compound & space group & system & functional & cell volume per atom [Å³ per atom] & experimental value \\
\hline
rocksalt lanthanum arsenide & #225 & biaxially strained by -2% in the (001) plane & MACE-MPA-0 (machine-learned potential) & 28.8 & unstrained LaAs (Fm-3m): volume = 28.72 Å³/atom (diffraction) \\
AlB2-type TiB2 & P6/mmm & - & RPBE & 8.7 & volume = 8.55 Å³/atom (diffraction) \\
orthorhombic ordered W$_{0.5}$Mo$_{0.5}$O$_3$ & #74 & P = 6 GPa & r²SCAN & 13.5 & - \\
chalcopyrite zinc germanium arsenide & - & - & PET-OMat-S (machine-learned potential) & 23.6 & volume = 22.40 Å³/atom (diffraction) \\
MoNbSi₆Ta & P2, #3 & - & GGA-PBE & 14.3 & - \\
hexagonal Mg$_2$Hf$_3$O$_8$ & #186 & - & GGA-PBE & 12.6 & - \\
orthorhombic Nb$_3$CN$_2$ & #71 & - & GGA-PBE & 11.0 & - \\
InNbC2 & P63mc & +1.2% biaxial strain in the (11-20) plane & PET-OMat-S (machine-learned potential) & 15.9 & - \\